* CaSnP2O8 [No. 12]: DFT (r2SCAN) calculated band gap 4.36 eV
* MgFeRhPt intermetallic [No. 216]: HISS calculated band gap 0.00 eV
* Nb5GaSn2 intermetallic [No. 15], (100) surface plane, 10.6 Å film: hybrid DFT (HSE06) calculated band gap 0.00 eV; vs expt.: bulk Nb5GaSn2 (I4/mcm): band gap 0 eV (a metal, no gap)
* tin germanide (SnGe) [No. 4], (100) surface plane, 12.6 Å film, hydrogen-capped: hybrid DFT (HSE06) calculated band gap 1.07 eV
* Co2Ge3O8(110) [No. 12], 14.7 Å film: r²SCAN+rVV10 calculated band gap 1.54 eV
* Sc5PtAu4 intermetallic [No. 123], (101) surface plane, 9.9 Å film: r²SCAN+SOC calculated band gap 0.00 eV
* Mn4FePtNi4, (110) film, about 9 Å thick (on the ordered crystal's own axes), with Cr for the outermost Mn: hybrid DFT (HSE06) calculated band gap 0.00 eV
* FeSeS(001) [No. 198], 5.5 Å film: hybrid DFT (HSE06) calculated band gap 2.67 eV